Shear modulus: theory against experiment

Gd2O3 (Ia-3)
- calculated, DFT-r2SCAN: 59 GPa
- experiment: 55 GPa (cubic, 293 K)

cubic InAs (F-43m)
- calculated, DFT (LDA): 28.11 GPa
- calculated, DFT-PBE: 25.23 GPa
- calculated, DFT-PBEsol: 26.52 GPa
- experiment: 28 GPa
- experiment: 29.5 GPa (isotropic average of measured elastic constants)
- experiment: 30.5 GPa (isotropic average)

orthorhombic ZnSb (Pbca)
- calculated, DFT-HSE06: 34 GPa
- calculated, DFT-PBE: 28.4 GPa
- calculated, PBE0: 34.9 GPa
- experiment: 32.16 GPa (single crystal, 300 K, Hill average of ultrasonic elastic constants)

B6P (R-3m)
- calculated, r2SCAN+rVV10: 203 GPa
- calculated, DFT-r2SCAN: 203 GPa
- calculated, DFT-PBE: 190 GPa
- experiment: 205 GPa (polycrystal, derived from nanoindentation modulus and X-ray bulk modulus)